Benchmark for cubic double perovskite NaBa2OsO6

Volume: lab: 14.23 Å³/atom (diffraction) | calculated: SevenNet-0 (machine-learned potential) 14.84 Å³/atom; HSE06 14.23 Å³/atom; PBE 14.63 Å³/atom; r²SCAN+rVV10 13.96 Å³/atom; r2SCAN 14.18 Å³/atom
Lattice constant a: lab: 8.287 Å (diffraction); 8.256 Å (10 K, time-of-flight neutron powder diffraction); 8.281 Å (time-of-flight neutron powder diffraction) | calculated: PBE 8.357 Å
Curie-Weiss temperature: lab: -10 K | calculated: r2SCAN 216 K
Curie temperature: lab: 6.8 K (double perovskite); 7 K (double perovskite) | calculated: r2SCAN 138 K
Net moment: lab: 0.02 μB (saturation moment per atom, double perovskite) | calculated: r²SCAN+rVV10 0.1 μB/atom; PBE 0.06 μB/atom; PBEsol 0 μB/atom; r2SCAN 0.1 μB/atom; HSE06 0 μB/atom